Compound	Space group	System	Functional	Remark	Result	experiment
6-atom Ir cluster on the Pt(111) surface	-	most favorable adsorption geometry found, cluster unreacted with the surface	RPBE	the same calculation in r2SCAN+rVV10 missed its lab check	E_b = [n E_adatom/slab − E_cluster/slab − (n − 1) E_slab]/n 1.01 eV; ΔE for detaching one adatom to infinite separation on the surface 1.65 eV; excess energy per atom relative to the bulk metal 1.21 eV; E_b = (E_slab + n E_atom − E_cluster/slab)/n 5.32 eV; E_4 + E_2 − E_N (adsorbed clusters, N the total number of atoms) 2.09 eV; E_3 + E_3 − E_N (adsorbed clusters, N the total number of atoms) 1.97 eV	-
(10-10) surface of wurtzite ZnO with 8.9 HCl per nm² adsorbed on the bare surface	-	1.34 nm² surface cell	r²SCAN+rVV10	a rebuilt layer, which a real surface needn't reach	Q_Bader (mean, before modification) of surface O that ends up bonded to 1 added H -1.25 e; mean net atomic charge (Bader) after modification, surface O with 1 added H neighbors -1.26 e; average backbond length to Zn before the modification for surface O bound to 1 of the added H (intact backbonds only) 1.922 angstrom; d_bb(O–Zn), mean over intact back bonds, after modification, surface O bonded to 1 added H 1.968 angstrom	-
L12 Ir3Ta	-	cell and coordinates from the r²SCAN meta-GGA	r²SCAN with spin–orbit coupling	-	Fermi velocity averaged over the Fermi surface 7.50 ×10⁵ m/s	-
gaseous ZnCpCl	-	name: chloro(cyclopentadienyl)zinc	binary-encounter-Bethe (BEB) theory on Hartree-Fock orbitals with an ωB97M-V threshold	not checked against measurements	total electron impact ionisation cross-section at 10 eV 0.275 Å²; total electron impact ionisation cross-section at 12 eV 0.985 Å²; total electron impact ionisation cross-section at 15 eV 2.65 Å²; total electron impact ionisation cross-section at 20 eV 5.88 Å²; total electron impact ionisation cross-section at 30 eV 10.7 Å²; total electron impact ionisation cross-section at 50 eV 14.8 Å²	-
third saddle point along the reaction path for In–P bond rupture by HF in water-solvated In(OH)2(H2O)-PH2 (cluster model for InP)	-	no further explicit waters, etchant at 1 mol/L, a path on which the metal first binds the new group; at this point: In-P breaks	B3LYP-D4/C-PCM	-	d(In–P) for the bond to the leaving group 3.660 angstrom; abs(ν_imag) 100 1/cm	-
WO3	P21/c	H on O's site, on the 4e site with 2 W neighbours at a mean 1.91 Å	r2SCAN	-	net atomic charge of H from Bader analysis, defect charge state +1 -0.48 e	-
hexagonal AlTi2N	P6_3/mmc, no. 194	H interstitial (H_i), p(H2) = 1 bar, compound formation neglected	r2SCAN	not checked against measurements	common logarithm of the equilibrium H-to-host atom ratio in solid solution at 100 °C -4.2; common logarithm of the equilibrium H-to-host atom ratio in solid solution at 400 °C -3.9; common logarithm of the equilibrium H-to-host atom ratio in solid solution at 800 °C -3.7	-
A15 Nb3Al	Pm-3n	-	rev-vdW-DF2	-	ΔH_f -0.17 eV/atom	formation enthalpy = -77 kJ/mol, or -0.2 eV/atom (powder, 298 K, Knudsen effusion vapour pressure)
wurtzite-structure AlN with 8.33% of its cation sites occupied by Gd	-	(0001) film, ε_xx = ε_yy = 0%, single SQS cell (Al44Gd4N48)	r²SCAN+rVV10	the same calculation in HSE06 missed its lab check; 4f levels left out	calculated E_g (counting any defect levels) 4.07 eV	-
CH3CH2CHC on the (110) surface of tungsten	-	-	rev-vdW-DF2	this method missed its lab check	formation energy (reference species: CH4(g), H2(g)) 2.05 eV	-
low-density amorphous InGaZnO4 (5.53 g/cm³)	-	O atom (bonded to 4 In at 2.09 to 2.21 Å), defect-free quenched configuration #7	r2SCAN	such values missed their lab check; a learned potential made the glass	¹⁷O quadrupole coupling constant (C_Q) -1.61 MHz; electric field gradient asymmetry parameter 0.48	-
gas-phase dissociative ionization e⁻ + c-C4H6F2 → C4H6F⁺ (SMILES F[C]1CCC1) + F + 2 e⁻	-	parent molecule: 1,1-difluorocyclobutane	CCSD(T)//ωB97X-D3(BJ)	-	thermochemical threshold at 0 K 12.32 eV	-
layered hexagonal (held flat) AlN with Mg on 16.7% of the cation sites and V on 8.33% of the cation sites	-	stress-free, one quasi-random Al36Mg8V4N48 cell	r²SCAN+rVV10	-	effective number of nearest neighbors of Al 4.7; mean bond length at Al sites 1.951 angstrom; effective number of nearest neighbors of Mg 4.9; mean bond length at Mg sites 2.063 angstrom; effective number of nearest neighbors of V 4.4; mean bond length at V sites 1.890 angstrom	-
ion-pair process e⁻ + Si(SiH3)3 → [Si(SiH3)2]⁻ + [SiH3]⁺ + e⁻ (gas phase)	-	-	B2GP-PLYP-D3(BJ)//ωB97X-D3(BJ)	not checked against measurements	thermochemical threshold at 0 K 8.73 eV	-
the reaction CH3C(O)CHC(CH2)O* → CH2C(O)CHC(CH2)O* + H* on Si-terminated PtSi(011) (axes b < a < c)	-	-	RPBE//rev-vdW-DF2	not checked against measurements	reaction energy relative to isolated adsorbed species, without coadsorbate interactions -0.14 eV	-
oxidation of the SiGe model compound Ge(SiH3)2F–H at the Ge–H bond with HO2⁻ in aqueous solution	-	with 3 extra water molecules treated explicitly, 1 mol L⁻¹ etchant, oxidation via a multistep mechanism	LC-ωPBE-D3(BJ)/SMD//B3LYP-D4	this method missed its lab check; the change with temperature is unreliable; ωB97M-V's barriers for Ge and SiGe are far above those from measured etch rates	log10 of the Eyring rate constant per bond (s⁻¹) at 80 °C and 1 M etchant -7.7	-